Computed values

## Cs3Mn3V4O16 [P-1]
r²SCAN+U results
thermal-conductivity-weighted median phonon mean free path Λ50 at room temperature (Boltzmann transport, r2SCAN with Hubbard U): 2.1 nm
Γ_4ph/Γ_total of heat-carrying phonons at room temperature (r2SCAN+U, BTE): 20.5 %
Δκ_lat/κ_lat on full isotopic enrichment of every element (r2SCAN+U, 300 K): 0.2 %

## olivine-type Ca2SiSe4
r²SCAN+rVV10 results
atomic volume: 28 Å^3/atom

## BaAu2SiSe4 [I222]
DFT-HSE06 results
theoretical bandgap energy: 1.4 eV

## La5CS4 [C2/m]
DFT-r2SCAN results
ΔEf: -2.0 eV per atom

## TbCoC [P42/mmc]
DFT-r2SCAN results
density ρ: 8.28 g/cm^3
energy above the convex hull of competing phases: -29 meV atom⁻¹
total density of states (TDOS) at EF: 0.23 per eV per atom

## ZnAlSbTe [R3m], gap: own, wavelength: 589, thickness: 500
r²SCAN with independent particles and r²SCANh's gap results
spread of the absorption onset energy E_onset between polarisations: 0.36 eV
abs. coeff. (589 nm): 0.00 per μm
photovoltaic efficiency limit for an absorber thickness of 500 nm: 13.8 %
independent-particle electronic dielectric constant: 8.37

## CsNiAsO4 [R-3]
r²SCAN+U results
density ρ: 4.75 g/cm^3
energy above the convex hull of competing phases: -29 meV atom⁻¹

## G-phase MnAl12
Meep, on r²SCAN results
wire-grid extinction ratio (ER) at λ = 248 nm: 23.4 dB
wire-grid polarizer transmittance at 248 nm: 67 %

## SrGeO4H2 [I-42d]
DFT-HSE06 results
theoretical bandgap energy: 6.2 eV

## ZrFe6Ge6 [P6/mmm]
Meep, on r²SCAN results
wire-grid extinction ratio (ER) at λ = 365 nm: 39.2 dB
wire-grid polarizer transmittance at 365 nm: 63 %

## rhombohedral holmium oxyfluoride
DFT-r2SCAN results
ΔEf: -4.3 eV per atom
experiment: formation enthalpy -1220 kJ/mol (powder, 298 K, oxide melt drop solution calorimetry)

## Rb2KInF6 [Fm-3m]
DFT-r2SCAN results
shear modulus G: 14 GPa
Young's modulus (Y): 38 GPa

## wurtzite magnesium telluride
DFT-r2SCAN results
r2SCAN-BTE phonon thermal conductivity at room temperature, maximised over all directions: 18.44 W m-1 K-1

## (131) HfCrB4 surface [Cmmm]
DFT-r2SCAN results
work function Φ: 4.6 eV

## CdGa4As4S [I-4]
r²SCAN+rVV10 results
shear modulus G: 37 GPa
Young's modulus (Y): 93 GPa

## CaPbTi2O6 [Pmc21]
G₀W₀@r²SCAN (with r²SCAN's spin-orbit coupling added) results
smallest direct bandgap in single-shot GW (G₀W₀) with spin–orbit effects: 3.96 eV
theoretical G₀W₀+SOC gap difference Eg(direct) − Eg(fundamental): 0.17 eV